Formula; Space group; System; Functional; Remark; Computed energy gap [eV]; experiment
RbNaLiNiO2; I-4m2; -; AM05; -; 0.0; -
La2SnBr2; R-3m; +1% biaxial strain in the (0001) plane; r2SCAN+D3(BJ); -; 0.5; -
Cs2Hg2Te3; C2/m; +3% shear strain between [100] and [010]; HSE; -; 0.9; -
FeMoO4; Cmcm; -; PBEsol+DMFT; -; 1.5; -
Mg2AlSi2; Immm; +1.6% uniaxial strain along [010]; WC; -; 0.0; -
SrAl6; P4/mmm; on the lattice of SrGa6; AM05; -; 0.0; -
Cs2HgSnS4; C2; -; HSE; -; 2.9; -
Co9ZnGa2; P4/mmm; -; TM; -; 0.0; -
CuFeO2; C2/m; -; MS2; -; 0.3; CuFeO2 (delafossite, R-3m): band gap = 1.5 eV (indirect, approximate)
chalcopyrite CuAlTe2; -; -0.8% uniaxial strain along [100]; HSE12s; -; 2.4; unstrained CuAlTe2 (chalcopyrite, I-42d): band gap = 2.06 eV (300 K)
AgSbTe2; Amm2; on the lattice of AuSbTe2; HSE; -; 0.0; unstrained AgSbTe2 (alloy, Fm-3m): band gap = 0.38 eV (infrared diffuse reflectance edge)
C18H14O2Se2; P-1; -; HSEsol; -; 1.1; -
Hf2Ni2GaBi; P-4m2; -; CAM-B3LYP; -; 2.4; -
LiCuIn2Se4; I-42m; -; HSE; -; 1.3; LiCuIn2Se4 (alloy, I-42d): band gap = 1.5 eV
Mo2WGe2; P4/mbm; -; SOGGA; -; 0.0; -
TiNbS4; C2/m; -; HSE; -; 0.0; -
OsIn3; P42/mnm; -; r2SCANh; -; 1.0; -
Ti2GaN; R-3m; -; N12; -; 0.0; -
NaCaHfNbO6; F-43m; on the lattice of NaSrHfNbO6; HSE06@PBE; -; 4.4; -
CoPd2; Immm; +2.25% biaxial strain in the (001) plane, other dimensions held; PBEsol+DMFT; -; 0.0; -
PdNb2O6; C2/m; on the lattice of CuNb2O6; PBE0; doubtful: a missing or small moment may come from starting with too little spin, or none; 2.6; -
BaHfSb2O8; C2/m; -1.5% biaxial strain in the (001) plane; GGA-PBEsol; -; 2.4; -
Cs4RbKP2; P-6m2; -; r²SCAN; -; 0.3; -
alpha-BaCu2Se2; -; -1.5% biaxial strain in the (001) plane; GLLB-SC; -; 1.6; unstrained BaCu2Se2 (Pnma): band gap = 1.63 eV (diffuse reflectance)